According to r2SCAN, the BaTe₂O₆(010) surface (Cmcm, No. 63) (terminated by Ba over O and 4 O, from the bulk band edges) has an EA of 0.80 eV.
At the r2SCAN level, the (001) surface of Cu4Mo5O17 (P-1) (ending in Cu over O, half a plane of O and O, from the bulk band edges) shows an EA of 4.92 eV.
At the HSE06 level, the CaVO₂(10-14) surface (R-3m, No. 166) (terminated by CaVO₂ over CaVO₂, from the bulk band edges) shows an EA of -1.00 eV.
According to HSE06, the C₂₀H₂₈N₈Na₂NiO₆(012) surface (P-1, No. 2) (terminated by N (out of NH) over H (out of 3 H), C (out of C₂O), H (out of CNH), CN (out of C₂NH₂), H (out of CH), C (out of CH), CH₂ (out of C₂NH₂), OH, CN (out of CNH), CO (out of C₂O), 2 H (out of 3 H), Na, H (out of NH) and C, from the bulk band edges) has an EA of 1.80 eV.
According to HSE06, the hexagonal lanthanum oxide(0001) surface (terminated by O over La, from the bulk band edges) has an EA of 1.02 eV. In experiments on La2O3 (P-3m1), the electron affinity is 1.9 eV.
According to HSE06, the (010) surface plane of PZT 50/50 (Pb₂ZrTiO₆) (Cm, No. 8) (terminated by half a plane of O over Pb₂ZrTiO₂, from the bulk band edges) has an EA of 2.86 eV.
At the r2SCAN+rVV10 level, the orthorhombic silicon diselenide(010) surface (terminated by Se over Si, from the bulk band edges) shows an EA of 3.86 eV.
According to r2SCAN+rVV10, the NaCl-type calcium selenide(210) surface (terminated by CaSe over CaSe, from the bulk band edges) has an EA of 2.56 eV. When CaSe (Fm-3m) is measured, the electron affinity is 2.32 eV (temperature dependence of conductivity and thermionic emission).
According to r2SCAN+rVV10, the USb₂O₆(001) surface (C2/m, No. 12) (terminated by O over Sb, from the bulk band edges) has an EA of 4.46 eV.
According to HSE06, the Bi₂SeS₂(101) surface (Immm, No. 71) (terminated by half a plane of Se over S, from the bulk band edges) has an EA of 4.48 eV.
According to HSE06, the ZnSc₂S₄(111) surface (Fd-3m, No. 227) (terminated by half a plane of Sc over Zn, from the bulk band edges) has an EA of 3.60 eV.
According to HSE06, the (210) surface plane of silver niobate (AgNbO₃) (Pm-3m, No. 221) (terminated by half a plane of AgO over NbO₂, from the bulk band edges) has an EA of 4.20 eV.
According to r2SCAN+rVV10, the NbIrS₄(001) surface (Pmn2₁, No. 31) (terminated by S over S, S, S and Nb₂Ir₂, from the bulk band edges) has an EA of 5.72 eV.
At the HSE06 level, the La₃YO₆(10-11) surface (R-3, No. 148) (terminated by half a plane of Y over O, from the bulk band edges) shows an EA of -0.71 eV.
At the HSE06 level, the (10-14) surface of CaAl2As2O7 (R32) (ending in O over Al, O and O, from the bulk band edges) shows an EA of 1.30 eV.
At the HSE06 level, the (0001) surface plane of minrecordite (CaZn(CO₃)₂) (terminated by half a plane of Zn over CO₃, from the bulk band edges) shows an EA of 1.35 eV.
According to HSE06, the YAl₃N₄(31-3) surface (Cm, No. 8) (terminated by N over YAl₃N₂, from the bulk band edges) has an EA of 1.16 eV.
At the r2SCAN level, the (101) surface of Pr3NS3 (Pnma) (ending in half a plane of S over half a plane of S and Pr, from the bulk band edges) (remark: 4f levels left out) shows an EA of 3.77 eV.
At the HSE06 level, the Y₂CrO₆(20-1) surface (C2/c, No. 15) (terminated by 2 O over O, from the bulk band edges) shows an EA of 4.69 eV.
At the r2SCAN level, the (010) surface plane of bismuth vanadate (BiVO₄) (Pbcn, No. 60) (terminated by 2 O over Bi, from the bulk band edges) shows an EA of 4.85 eV.
According to r2SCAN+U, the (010) surface plane of CuFeO(PO₄) (Pnma, No. 62) (terminated by half a plane of Cu over O, from the bulk band edges) has an EA of 5.71 eV.
At the r2SCAN+U level, the (01-12) surface of BaCo2(PO4)2 (R-3) (ending in O over Co, from the bulk band edges) shows an EA of 3.22 eV.
According to HSE06, the NH₄BPO₄F(210) surface (P2₁3, No. 198) (terminated by half a plane of F over HB₂O, from the bulk band edges) has an EA of 0.62 eV.
According to r2SCAN, the BaCF(001) surface (C2/m, No. 12) (terminated by F over Ba, from the bulk band edges) has an EA of 1.20 eV.
At the HSE06 level, the cubic cesium silver antimony chloride(110) surface (terminated by half a plane of Cl over Cs₂AgSbCl₂, from the bulk band edges) shows an EA of 3.59 eV.
At the r2SCAN level, the (100) surface plane of barium zinc oxysulfide (BaZnOS) (Cmcm, No. 63) (terminated by BaZnOS over BaZnOS, from the bulk band edges) shows an EA of 1.83 eV.
According to r2SCAN+U, the A-site-ordered perovskite YMn₃Al₄O₁₂(211) surface (terminated by O over MnAl (out of YMnAl₂) and O, from the bulk band edges) has an EA of 4.31 eV.
At the HSE06 level, the Zn₃Mn₃O₈(20-1) surface (C2/m, No. 12) (terminated by half a plane of Zn over Zn and O, from the bulk band edges) shows an EA of 3.05 eV.
According to HSE06, the CoV₂Se₄(20-1) surface (C2/m, No. 12) (terminated by Se over VSe, from the bulk band edges) has an EA of 4.62 eV.
At the r2SCAN+U level, the Cr(BF₄)₂(11-1) surface (C2/c, No. 15) (terminated by F over B, from the bulk band edges) shows an EA of 5.09 eV.
According to r2SCAN+rVV10, the CsCu₂Sc₃Te₆(710) surface (C2/m, No. 12) (terminated by CuTe over CsSc₃Te₄, from the bulk band edges) has an EA of 4.23 eV.
According to r2SCAN+rVV10, the Ca₂YGaTe₅(010) surface (Cmc2₁, No. 36) (terminated by Te over Te, from the bulk band edges) has an EA of 4.82 eV.